{"formula": "Ga2In2N3As", "sg": "Cm", "xc": "DFT-PBE", "volume [A^3/atom]": 16.6}
{"formula": "Ge3Sn3C2", "sg": "R3m", "xc": "PET-OMat-S (machine-learned potential)", "elastic stiffness coefficient c11 [GPa]": 110.1, "elastic stiffness coefficient c12 [GPa]": 50.22, "elastic stiffness coefficient c13 [GPa]": 23.63, "elastic stiffness coefficient c33 [GPa]": 114.0, "elastic stiffness coefficient c44 [GPa]": -7.58}
{"formula": "Al2Ga2NAs3", "sg": "R3m", "xc": "DFT-PBE", "density of states N(E) averaged over approximately EF ± 0.2 eV [states/eV per atom]": 0.078}
{"formula": "ordered Mg0.5Zn0.5Te", "sg": "R3m", "xc": "DFT (LDA)", "elastic stiffness coefficient c33 [GPa]": 81.31, "elastic stiffness coefficient c44 [GPa]": 13.67, "Poisson's ratio (Voigt–Reuss–Hill average)": 0.334, "longitudinal sound velocity vl (polycrystalline) [km s⁻¹]": 3.769, "transverse wave speed cT in a polycrystalline solid [km s⁻¹]": 1.883, "θD from elastic constants [K]": 203.1}
{"formula": "NbTa5C6", "sg": "Cmmm", "xc": "MACE-MPA-0 (machine-learned potential)", "remark": "without LO-TO splitting", "highest phonon wavenumber at q = 0 (without LO–TO splitting) [cm-1]": 607}
{"formula": "Ta2Zr3Al", "sg": "R32", "xc": "PET-OMat-S (machine-learned potential)", "remark": "without LO-TO splitting", "highest phonon wavenumber at q = 0 (without LO–TO splitting) [cm-1]": 283}
{"formula": "iron(III) chloride", "case": "2D sheet", "xc": "DFT-HSE06", "remark": "not the ground state", "largest atomic spin magnetic moment [μB]": 4.100}
{"formula": "Au2Se3", "sg": "Fdd2", "experiment": "Au2Se3 (amorphous): density 4.65 g/cm³", "xc": "DFT-PBEsol", "D_calc [g/cm³]": 9.228, "mean NN distance [Å]": 2.486, "length of lattice vector a [Å]": 11.67, "length of lattice vector b [Å]": 14.41, "length of lattice vector c [Å]": 5.401, "Se-site bond distance averaged over the first neighbor shell [Å]": 2.504}
{"formula": "CoFe2", "sg": "Fmmm", "xc": "DFT (LDA)", "net spin moment [Bohr magnetons per atom]": 2.14}
{"formula": "CoLaSr3O6", "sg": "R-3c", "xc": "PBE+U", "largest atomic spin magnetic moment [μB]": 0.000}
{"formula": "AlVLa2O6", "sg": "P4/mmm", "xc": "DFT-PBE", "formation enthalpy [eV/atom]": -3.10}
{"formula": "Sc2Zn2S5", "sg": "P-3m1", "xc": "PBE+D3(BJ)", "B0 [GPa]": 56}
{"formula": "RhW", "sg": "P4/mmm", "xc": "DFT-r2SCAN", "formation enthalpy [eV/atom]": -0.15}
{"formula": "B1 indium(III) nitride", "experiment": "InN (P63mc): volume 15.39 Å³/atom (diffraction)", "xc": "DFT-PBEsol", "volume [A^3/atom]": 12.6}
{"formula": "MoW3Se8", "case": "sheet, on the lattice of MoW3S8", "xc": "HSEsol", "CBM depth below vacuum [eV]": 3.53}
{"formula": "ScBP2", "sg": "P-3m1", "case": "at 5 GPa", "xc": "DFT-r2SCAN", "volume change [%]": -4.143}
{"formula": "YScAl2O6", "sg": "P-3m1", "case": "on the lattice of YLuAl2O6", "xc": "DFT-PBE", "mean NN distance [Å]": 1.950, "mean Sc-site bond distance (CN = 6) [Å]": 2.197}
{"formula": "BiBa2", "sg": "I4/mmm", "case": "(001) biaxial strain, ε = +1%", "xc": "PET-OMAD-S (machine-learned potential)", "volume [A^3/atom]": 43.8}
{"formula": "Ge9Si", "sg": "R3m", "xc": "DFT-PBEsol", "formation enthalpy [eV/atom]": 0.01}
{"formula": "TiZr2HfO8", "sg": "P2", "case": "P2-ordered, unlike-pair fraction 25%", "xc": "SevenNet-0+D3(BJ) (machine-learned potential)", "ΔE relative to the C222 ordered structure (100% unlike pairs) [meV/atom]": 0.520}
{"formula": "HfSiC2", "sg": "P63mc", "xc": "PET-OMat-S+D3(BJ) (machine-learned potential)", "lowest Γ-point phonon frequency excluding acoustic modes (imaginary reported as negative) [cm-1]": 36.87}
{"formula": "Zn5CdO6", "sg": "R3", "xc": "DFT-r2SCAN", "remark": "doubtful: it includes the strain energy of another functional's geometry", "formation enthalpy [eV/atom]": -1.57}
{"formula": "ordered SnS0.8Se0.2", "sg": "Immm", "case": "(001) biaxial strain, ε = -2%", "xc": "DFT-PBE", "elastic strain energy [meV/atom]": 6.835, "average in-plane stress (σxx + σyy)/2 (tensile > 0) [GPa]": -2.111}
{"formula": "AlCuNi", "sg": "I4mm", "case": "(100) biaxial strain, ε = -2%", "xc": "DFT-PBEsol", "remark": "doubtful", "strain perpendicular to the (100) plane [%]": 4.131}
{"formula": "NbLaPb2O6", "sg": "C2/m", "case": "(010) in-plane biaxial strain of +1%, no out-of-plane cell relaxation", "xc": "DFT-PBE", "remark": "doubtful", "hole effective mass (harmonic mean over directions) [m0]": 0.916}
{"formula": "AgMnO2", "sg": "Cmcm", "case": "+1% biaxial strain in the (001) plane", "experiment": "unstrained AgMnO2 (C2/m): band gap 1.43 eV (powder, indirect optical transition)", "xc": "DFT-PBEsol", "calculated E_gap [eV]": 0.00}
{"formula": "ordered Hf0.25Ti0.75Si", "sg": "P21/m", "case": "P21/m-ordered, unlike-pair fraction 40%", "xc": "DFT-r2SCAN", "density of states N(E) averaged over approximately EF ± 0.4 eV [states/eV per atom]": 0.349, "E − E(Pm ordering) [meV/atom]": 3.807}
{"formula": "RuV2TiO6", "sg": "R3", "case": "(0001) biaxial strain, ε = -0.5%", "xc": "DFT-PBEsol", "strain perpendicular to the (0001) plane [%]": 0.602}
{"formula": "HfSSe", "sg": "P3m1", "xc": "GW (G0W0 from PBE)", "calculated E_gap [eV]": 1.50}
{"formula": "Pd3NiGe4", "sg": "Pm", "case": "(001) biaxial strain, ε = +2.4%", "xc": "DFT-PBE", "volume [A^3/atom]": 16.5}
{"formula": "AlB5N6", "sg": "Amm2", "xc": "LAK", "calculated lowest direct bandgap [eV]": 3.572}
{"formula": "InNaO", "sg": "P4/mmm", "xc": "DFT-PBEsol", "density of states N(E) averaged over approximately EF ± 0.2 eV [states/eV per atom]": 0.222, "average Fermi velocity [10⁵ m/s]": 5.250}